Formula & Space group & Case & experiment & Theory & Remark & Result \\
\hline
PtCu₃As₂ & P4̄m2, tetragonal & - & - & MACE-MPA-0 (machine-learned potential) & - & incompressibility 112 GPa \\
IrNi₇Si₈ & Cm, monoclinic & pressurized to 4 GPa & - & PW91 & - & volume 12 Å3/atom \\
Zr₃Mo₃GaSn & R3, rhombohedral & uniaxial strain ε = +1.5% along [11̄00] & - & MACE-MPA-0 (machine-learned potential) & - & E_strained − E_unstrained 2.105 meV per atom; σ (uniaxial, tension positive) 2.455 GPa \\
Mn₅CrO₈ & P1, triclinic & - & - & PBE+U & - & magnetization M 0.1 μ_B/atom \\
rhombohedral KNbO₃ & - & uniaxial strain ε = +1% along [112̄0] & - & DFT (PBE) & doubtful & harmonic mean of the directional hole effective masses 1.644 m_e \\
L10 FeNi & P4/mmm & - & Fe0.5Ni0.5 (alloy, Fm-3m): ordered moment = 2.6 μB (for Fe, neutron diffraction and magnetometry) & DFT (PBEsol) & - & density of states within about 0.2 eV of the Fermi energy 0.640 states/eV per atom; Fermi velocity averaged over the Fermi surface 4.585 10⁵ m/s; spin polarisation near the Fermi level -30.22 %; largest on-site spin moment 2.533 Bohr magnetons \\
LaIr₃Ge₂ & P6/mmm, hexagonal & +3% [11̄00] uniaxial strain, lateral dimensions fixed & - & DFT (PBEsol) & - & lowest optical phonon frequency at Γ (imaginary shown as negative) 42.17 cm^-1 \\
K2NiF4-type Ba₂ZrS₄ & - & (001)-plane biaxial strain: +0.5% & - & DFT-LDA & - & E_strained − E_unstrained 0.639 meV per atom; average in-plane stress (tensile positive) 0.748 GPa \\
Cu₆GaSn & Pmm2, orthorhombic & (001)-plane biaxial strain: +0.8% & - & PET-OMAD-S (machine-learned potential) & - & volume 13 Å3/atom \\
LaGa₂ & P6/mmm, hexagonal & in the YGa₂ lattice & - & DFT (PBEsol) & - & incompressibility 118 GPa \\
calcite-type GaBO₃ & R3̄c, rhombohedral & - & - & PBE0@PBE & - & computed band-gap energy 6.3 eV \\
Ir₂Ni₂SiGe & P3m1, trigonal & - & - & DFT (PBE) & - & crystal density 12.77 g cm⁻³; mean nearest-neighbour distance 2.435 Å; lattice parameter a 4.129 Å; unit-cell parameter c 5.308 Å; avg. 1NN shell distance (Ir site) 2.696 Å \\
CuI & - & ultrathin sheet, uniaxial ΔL/L0 = -3% along the in-plane direction orthogonal to a shortest lattice vector & - & PBEsol+D3(BJ) & - & conduction band minimum below the vacuum level 2.5 eV \\
Cs₂Mg₂SbBi & P4mm, tetragonal & - & - & HSE06@PBE & - & computed band-gap energy 1.2 eV \\
α-Ti & P63/mmc & +4.5% uniaxial strain along [11-20] & - & PET-OMat-S (machine-learned potential) & - & E_strained − E_unstrained 13.29 meV per atom; σ (uniaxial, tension positive) 3.971 GPa \\
Ca2SSe & P-6m2 & - & - & r2SCAN meta-GGA & - & lowest optical phonon frequency at Γ (imaginary shown as negative) 104.3 cm^-1 \\
ZrTaC₂ & P4/mmm, tetragonal & - & - & WC+SOC & - & computed band-gap energy 0.0 eV \\
SrNi₂BiP & I4mm, tetragonal & - & - & r2SCAN meta-GGA & - & volume 20 Å3/atom \\
Ta2Nb3P5 & R-3m & - & - & PET-OMAD-S (machine-learned potential) & - & incompressibility 175 GPa \\
Cu4SiCO6 & C2 & at 2 GPa & - & HSE03 & - & computed lowest direct bandgap 2.783 eV \\
NbIr & P4/mmm, tetragonal & - & volume = 15.67 Å³/atom (diffraction) & DFT (PBEsol) & - & volume 16 Å3/atom \\
Na₂Zn₂O₃ & P2₁/c, monoclinic & (100)-plane biaxial strain: -2.4% & unstrained Na2Zn2O3 (P21/c): volume = 12.91 Å³/atom (diffraction) & CHGNet 0.3.0 (machine-learned potential) & - & volume 13 Å3/atom \\
PbSi₅C₃Ge₃ & P3m1, trigonal & - & - & DFT (PBEsol) & - & density of states within about 0.4 eV of the Fermi energy 0.282 states/eV per atom \\
Sc₃GaN₄ & P6₃mc, hexagonal & - & - & DFT (PBE) & - & computed band-gap energy 1.0 eV \\
Ba₂ZrTiO₆ & Pmm2, orthorhombic & - & - & SevenNet-0+D3(BJ) (machine-learned potential) & - & formation energy -3.3 eV atom⁻¹ \\
Fe & I4/mmm & +1.2% uniaxial strain along [001] & - & MACE-MPA-0 (machine-learned potential) & - & Γ-point frequency of the computational cell's topmost phonon branch 121.1 cm^-1 \\
HgTe₅ & Pmna, orthorhombic & - & - & PET-OMAD-S (machine-learned potential) & - & formation energy 0.1 eV atom⁻¹ \\
Ga₂PN & P4̄m2, tetragonal & P222 ordering & - & SCAN & doubtful: it includes the strain energy of another functional's geometry & energy relative to the P4̄m2 ordering -0.064 meV per atom \\
trigonal Se & P3221 & - & - & PET-OMat-S+D3(BJ) (machine-learned potential) & - & lowest optical phonon frequency at Γ (imaginary shown as negative) 114.1 cm^-1 \\
Na₂SnPbI₆ & P4/mmm, tetragonal & pressurized to 6 GPa & - & DFT (PBEsol) & - & computed band-gap energy 0.0 eV \\
ZrSnS₄ & P2/m, monoclinic & uniaxial strain ε = -2% along [001] & - & PBE+D3(BJ) & - & lowest optical phonon frequency at Γ (imaginary shown as negative) 42.29 cm^-1 \\
FeCo₂PtNi₄ & P4mm, tetragonal & - & - & MACE-MPA-0 (machine-learned potential) & without LO-TO splitting & highest-frequency Γ mode without LO–TO splitting 237 cm^-1 \\